First-principles data

| Compound | Symmetry | System | expt. | Method | Remark | V/N [Å³/atom] |
|---|---|---|---|---|---|---|
| PtAgCu2 | P2/m | - | - | vdW-DF3-opt1 | - | 13.9 |
| Rh3Mg2In | P4/mmm | - | - | r²SCAN | - | 15.3 |
| indium(II) telluride | Fm-3m | -2.4% uniaxial strain along [111] | unstrained InTe (Fm-3m): volume 29.22 Å³/atom (diffraction) | r²SCAN | - | 30.0 |
| TiCoPtCu | Pmmm | at 6 GPa | - | r2SCAN+SOC | - | 12.5 |
| LaGeNO2 | Pmma | - | - | MACE-MPA-0 (machine-learned potential) | - | 12.0 |
| CuGeF4 | C2/c | - | - | r²SCAN | - | 13.5 |
| RhPt3 | Pm-3m | +2.4% biaxial strain in the (001) plane | - | PET-OMat-S (machine-learned potential) | - | 15.4 |
| BaPt3Cu2 | P6/mmm | -2.4% uniaxial strain along [0001] | - | DFT-LDA | - | 17.0 |
| C4Cl2F6Te | C2/c | - | - | SevenNet-0+D3(BJ) (machine-learned potential) | - | 17.0 |
| CaSb4 | P2_1/c | - | - | DFT-LDA | doubtful: it relaxed to a cell whose proportions differ from the given one's by over 8% | 33.3 |
| copper indium ditelluride | Pmn2_1 | - | CuInTe2 (I-42d): volume 29.33 Å³/atom (diffraction) | HISS | - | 30.3 |
| Ca3Co2O6 | R-3c | - | - | GGA-PBEsol | - | 10.9 |
| SrPdCuZn | R3m | - | - | MACE-MPA-0 (machine-learned potential) | - | 22.0 |
| CsSrH3 | Pm-3m | +2% uniaxial strain along [001] | - | GGA-PBEsol | - | 22.5 |
| copper gallium ditelluride | Pm | -1.6% biaxial strain in the (001) plane | - | r2SCAN+D3(BJ) | - | 25.6 |
| In2Al5P3As4 | R3m | at 2 GPa | - | MACE-MPA-0+D3(BJ) (machine-learned potential) | - | 22.6 |
| Ti6IrBi | Pm-3 | - | - | vdW-DF-cx | - | 16.5 |
| Cr3AlB4 | Pmmm | - | volume 8.83 Å³/atom (diffraction) | GGA-PBEsol | - | 8.5 |
| La3Cu2Ge4 | C2/m | +1.2% uniaxial strain along [100] | - | GGA-PBEsol | - | 21.8 |
| carbon dioxide | P4_2/mnm | - | CO2 (Pa-3): volume 14.82 Å³/atom (150 K, diffraction) | DFT-LDA | - | 12.3 |
| FePt5Zn4 | P4/mmm | - | - | MACE-MPA-0 (machine-learned potential) | - | 14.5 |
| PtRh5Al6 | Cmmm | - | - | PET-OMat-S (machine-learned potential) | - | 13.7 |
| TaWCoAl6 | P2 | - | - | r²SCAN | - | 14.9 |
| RuPd5 | C2/m | -0.8% uniaxial strain along [100] | - | r²SCAN | - | 14.6 |